{"formula": "trigonal AgOsTaO6", "sg": "P312", "case": "biaxially strained by -2% in the (0001) plane", "xc": "DFT (LDA)", "net magnetization [Bohr magnetons per atom]": 0.14}
{"formula": "tetragonal Al3AgPr", "sg": "I4mm", "xc": "DFT (r2SCAN)", "net magnetization [Bohr magnetons per atom]": 0.45}
{"formula": "orthorhombic FeTl2Se2", "sg": "Ibam", "xc": "DFT (r2SCAN)", "remark": "not the ground state", "net magnetization [Bohr magnetons per atom]": 0.80}
{"formula": "Cu6MnO8", "sg": "Fm-3m", "xc": "vdW-DF2", "net magnetization [Bohr magnetons per atom]": 0.13}
{"formula": "monoclinic Mn2Mg2S3Te", "sg": "Cm", "case": "spin-parallel state", "xc": "MS1", "net magnetization [Bohr magnetons per atom]": 1.25}
{"formula": "NpSi2", "sg": "C2/c", "case": "+4.5% biaxial strain in the (001) plane, other dimensions held", "xc": "DFT (PBEsol)", "net magnetization [Bohr magnetons per atom]": 0.00}
{"formula": "trigonal PtFeF6", "sg": "P-31c", "case": "alternating spin-up and spin-down (0001) planes", "xc": "DFT (r2SCAN)", "net magnetization [Bohr magnetons per atom]": 0.11}
{"formula": "rhombohedral MnTiO3", "sg": "R3c", "case": "biaxially strained by -0.8% in the (0001) plane", "xc": "DFT (r2SCAN)", "net magnetization [Bohr magnetons per atom]": 0.00}
{"formula": "monoclinic Al7Ni2Co3Pt2", "sg": "P2/m", "case": "strained +3% in shear between [010] and [100]", "xc": "PBEsol+SOC", "net magnetization [Bohr magnetons per atom]": 0.11}
{"formula": "tetragonal AlMn3Nb2", "sg": "P4/mmm", "xc": "BLYP", "net magnetization [Bohr magnetons per atom]": 0.29}
{"formula": "orthorhombic Ga2ZnIr2Co2Fe", "sg": "Imma", "xc": "DFT (r2SCAN)", "net magnetization [Bohr magnetons per atom]": 0.70}
{"formula": "orthorhombic Al5Cr6Mn", "sg": "Cmmm", "xc": "SCAN+rVV10", "remark": "doubtful: the run may have ended in a false, metastable or unconverged electronic or spin state", "net magnetization [Bohr magnetons per atom]": 1.43}
{"formula": "hexagonal MoV2S6", "sg": "P-6m2", "xc": "hybrid DFT (HSE06)", "net magnetization [Bohr magnetons per atom]": 0.22}
{"formula": "CrPt4Ni3", "sg": "I4/mmm", "case": "-3.6% uniaxial strain along [001]", "xc": "DFT (PBEsol)", "net magnetization [Bohr magnetons per atom]": 0.42}
{"formula": "cubic InFeMn6O2", "sg": "Fm-3m", "case": "biaxially strained by -1.2% in the (001) plane", "xc": "DFT (PBEsol)", "net magnetization [Bohr magnetons per atom]": 1.99}
{"formula": "Cs2NiF4", "sg": "I4/mmm", "xc": "hybrid DFT (HSE06)", "net magnetization [Bohr magnetons per atom]": 0.00}
{"formula": "tetragonal SnNi5Mg", "sg": "P4/mmm", "case": "with the lattice vectors of MgPd5Sn", "xc": "BLYP", "net magnetization [Bohr magnetons per atom]": 0.18}
{"formula": "tetragonal Pt9FeTi2", "sg": "P4/mmm", "xc": "DFT (r2SCAN)", "remark": "not the ground state", "net magnetization [Bohr magnetons per atom]": 0.43}
{"formula": "calcite-type FeBO3", "sg": "R-3c", "case": "+2% uniaxial strain along [0001], other dimensions held", "xc": "DFT (LDA)", "net magnetization [Bohr magnetons per atom]": 0.00}
{"formula": "trigonal NiAuF6", "sg": "P-3", "xc": "DFT (PBEsol)", "net magnetization [Bohr magnetons per atom]": 0.13}
{"formula": "tetragonal Fe5Pt4Mn", "sg": "P4/m", "xc": "PBEsol+SOC", "net magnetization [Bohr magnetons per atom]": 1.84}
{"formula": "rhombohedral VMn3Ag3S8", "sg": "R-3m", "case": "biaxially strained by +1.5% in the (0001) plane", "xc": "HISS", "net magnetization [Bohr magnetons per atom]": 0.87}
{"formula": "rhombohedral Ni3CoFe", "sg": "R3m", "xc": "DFT (r2SCAN)", "net magnetization [Bohr magnetons per atom]": 1.35}
{"formula": "tetragonal holmium polonide", "sg": "I4/mmm", "case": "+3% biaxial strain parallel to (001), zero out-of-plane strain", "xc": "hybrid DFT (HSE06)", "remark": "doubtful: the cells may be in different spin or electronic states, so their differences needn't come from the stated change", "net magnetization [Bohr magnetons per atom]": 0.00}
{"formula": "monoclinic Ni6Pt2Fe6CoCr", "sg": "Cm", "xc": "DFT (PBEsol)", "remark": "doubtful", "net magnetization [Bohr magnetons per atom]": 1.09}
{"formula": "monoclinic Zr2MnIn2S6", "sg": "C2/m", "xc": "DFT (r2SCAN)", "net magnetization [Bohr magnetons per atom]": 0.45}
{"formula": "tetragonal Co4EuAs3", "sg": "P4/mmm", "xc": "PBEsol+SOC", "net magnetization [Bohr magnetons per atom]": 0.86}
{"formula": "tetragonal NiCo3Fe3", "sg": "I4mm", "case": "biaxially strained by -1.2% in the (110) plane", "xc": "hybrid DFT (HSE06)", "net magnetization [Bohr magnetons per atom]": 2.19}
{"formula": "cubic MnNi2Sb", "sg": "Pm-3m", "case": "biaxially strained by -3.6% in the (001) plane", "experiment": "unstrained MnNi2Sb (L21, Fm-3m): saturation moment per atom 0.88 μB (spontaneous magnetisation at 4.2 or 5 K)", "xc": "DFT (PBEsol)", "net magnetization [Bohr magnetons per atom]": 1.05}
{"formula": "CdI2-type ferrous bromide", "case": "uud spin arrangement", "experiment": "FeBr2 (P-3m1): saturation moment per atom 1.416 μB (in a saturating field, 4.2 K, magnetization above the metamagnetic transition at 3.15 T)", "xc": "rVV10+SOC", "net magnetization [Bohr magnetons per atom]": 0.44}
{"formula": "cubic potassium hexachlororhenate(IV)", "case": "uniaxial strain ε = -1.5% along [001]", "xc": "hybrid DFT (HSE06)", "remark": "not the ground state", "net magnetization [Bohr magnetons per atom]": 0.33}
{"formula": "Mg2MnBr6", "sg": "R-3", "xc": "hybrid DFT (HSE06)", "net magnetization [Bohr magnetons per atom]": 0.56}